1. Ti2TaAg3 (P4/mmm): DFT-PBEsol volume 16.4 Å³ per atom
2. rhombohedral Sc₄GaN₅ (R3̄m): DFT-PBEsol volume 10.8 Å³ per atom
3. orthorhombic Ti₃SrBa₂O₉ (Pmm2), under uniaxial strain of -1% in the [100] direction: DFT-r2SCAN volume 12.6 Å³ per atom
4. trigonal GeBi₄Te₇ (P3̄m1), under uniaxial strain of +2.4% in the [112̄0] direction: GFN1-xTB (tight binding) volume 29.0 Å³ per atom
5. tetragonal GaBAs₂ (P4̄m2): DFT-r2SCAN volume 18.0 Å³ per atom
6. cubic perovskite CdCsBr₃ (Pm3̄m): SCAN volume 33.7 Å³ per atom; vs experiment: volume = 30.28 Å³/atom (diffraction)
7. tetragonal WSi₂ (I4/mmm), -3.6% biaxial strain parallel to (001): DFT-PBE volume 12.9 Å³ per atom; vs experiment: unstrained WSi2 (I4/mmm): volume = 13.48 Å³/atom (diffraction)
8. cubic TiSi₃Ge₄ (P4̄3m): DFT-PBE volume 23.2 Å³ per atom